{"compound": "BiTeI", "space_group": "P3m1", "system": "on the r2SCAN+rVV10 structure", "method": "HSE", "remark": "on the structure from r²SCAN+rVV10, of the electrons alone, at long wavelengths", "optical refractive index": 3.20, "refractive index anisotropy (Δn)": 0.776}
{"compound": "Tl2Hg3Te4", "space_group": "C2/c", "observed": "optical gap = 0.9 eV (at an unstated temperature)", "method": "r2SCAN+D3", "calculated energy gap [eV]": 1.02}
{"compound": "chalcopyrite silver gallium sulfide", "space_group": "I-42d", "method": "HSEsol", "remark": "the highest of several in any direction", "ν_LO(Γ) [cm^-1]": 404}
{"compound": "portlandite (calcium hydroxide)", "observed": "volume = 10.84 Å³/atom (83 K, diffraction)", "method": "SCAN", "average volume per atom [Å³ per atom]": 10.6}
{"compound": "cubic perovskite europium titanate", "observed": "EuTiO3 (perovskite, slightly tetragonal at low temperature, I4/mcm): saturation moment per atom = 1.346 μB (powder, SQUID magnetometry)", "method": "r2SCAN+D3", "remark": "in its own antiferromagnetic order", "magnetic moment [Bohr magnetons per atom]": 0.00}
{"compound": "B2 ScRh", "observed": "a = 3.206 Å (experimental lattice constant quoted from earlier work)", "method": "optB86b-vdW", "unit-cell edge length a [Å]": 3.202}
{"compound": "spinel ZnGa2O4", "space_group": "Fd-3m", "observed": "a = 8.334 Å (spinel, single crystal, 298 K)", "method": "HSE06+D3", "unit-cell edge length a [Å]": 8.281}
{"compound": "AlB2-type manganese diboride", "observed": "ordered moment = 2.6 μB (powder, for Mn, neutron diffraction)", "method": "BLYP", "site-resolved spin magnetic moment of Mn [μ_B]": 2.36}
{"compound": "rock-salt YbS", "space_group": "Fm-3m", "observed": "volume = 22.87 Å³/atom (diffraction)", "method": "PBE0", "average volume per atom [Å³ per atom]": 23.2}
{"compound": "ceria (CeO2)", "space_group": "Fm-3m", "observed": "highest zone-centre phonon = 464 cm⁻¹ (cubic fluorite, ceramic, 300 K, Raman scattering)", "method": "r2SCAN+D4", "remark": "without LO-TO splitting", "highest optical phonon frequency at Γ [cm^-1]": 439}
{"compound": "NaV2O4", "space_group": "C2/c", "method": "HSE", "unit-cell edge length a [Å]": 11.849, "unit-cell edge length b [Å]": 5.792, "lattice parameter c [Å]": 5.041, "beta [°]": 107.21}
{"compound": "orthorhombic potassium perchlorate", "method": "revPBE", "high-frequency relative permittivity": 2.01}